First-principles data

compound; space group; system; theory; remark; result; observed
AgSrOF; P4/nmm; under an applied pressure of 8 GPa; PET-OMat-S (machine-learned potential); -; frequency of the lowest Γ-point optical mode (negative values denote imaginary frequencies) -90.35 cm^-1; -
Ba2NiWO6; Fm-3m; -; r2SCAN; -; net spin moment 0.20 μ_B/atom; -
Al₆GaInN₈; C2/m; -; PBE; -; electron effective mass m* 0.36 m0; -
L10 GaMn; -; under an applied pressure of 6 GPa; PBE; -; change in cell volume -3.858 %; -
ScIn₃O₆; R3; -; PW91; doubtful: it includes the strain energy of another functional's geometry; enthalpy of formation -2.06 eV/atom; -
MoWO₄; P6̄m2; +2% (0001) biaxial strain, out-of-plane dimension fixed; PBE+D3(BJ); -; "E(ε) − E(0) 18.06 meV per atom; direction-averaged in-plane stress σ_ip (positive for tension) 12.41 GPa"; -
rock-salt RbBr; -; under an applied pressure of 2 GPa; r2SCAN; -; melting temperature 1080 K; RbBr (Fm-3m) at ambient pressure: melting point = 950 K
MoWS₄; -; sheet; PBEsol+SOC; -; computed bandgap energy 1.66 eV; -
B2 GaNi; -; -; PBE; -; "density of electronic states g(E) within roughly 0.2 eV on either side of the Fermi level 0.450 states/eV per atom; avg. Fermi velocity v_F 7.060 10⁵ m/s; Voigt–Reuss–Hill shear modulus 41.22 GPa; isotropic Young's modulus in the Voigt–Reuss–Hill (VRH) scheme 113.4 GPa; C11 171.1 GPa; C12 141.7 GPa"; -
K4I3Cl; Pm-3m; -; PET-MAD-S 1.6+D3(BJ) (machine-learned potential); -; "Voigt–Reuss–Hill shear modulus 8.26 GPa; isotropic Young's modulus in the Voigt–Reuss–Hill (VRH) scheme 20.79 GPa; C11 37.51 GPa; C12 2.71 GPa; C44 4.76 GPa; Poisson's ratio (Voigt–Reuss–Hill average) 0.258"; -
FeMg₃B₈; Cmmm; -; PET-OMat-S (machine-learned potential); without LO-TO splitting; highest optical phonon frequency at Γ 876 cm^-1; -
C; Fmmm; uniaxially strained by +2% along [100], zero transverse strain; GFN1-xTB (tight binding); -; frequency of the lowest Γ-point optical mode (negative values denote imaginary frequencies) 774.2 cm^-1; -
cubic perovskite ZrBaO₃; -; biaxial ε_∥ = +1%, (111) plane; PBE; -; mean atomic volume 15.3 A^3/atom; unstrained ZrBaO3 (Pm-3m): volume = 14.73 Å³/atom (diffraction)
Ga3AsSb2; I-4m2; -; HSE06; -; computed bandgap energy 0.70 eV; -
Ga2InP3; P3m1; -; HSE06@PBE; -; computed bandgap energy 1.82 eV; -
AgPtRu₂; P3m1; under an applied pressure of 12 GPa; LDA; -; mean atomic volume 13.7 A^3/atom; -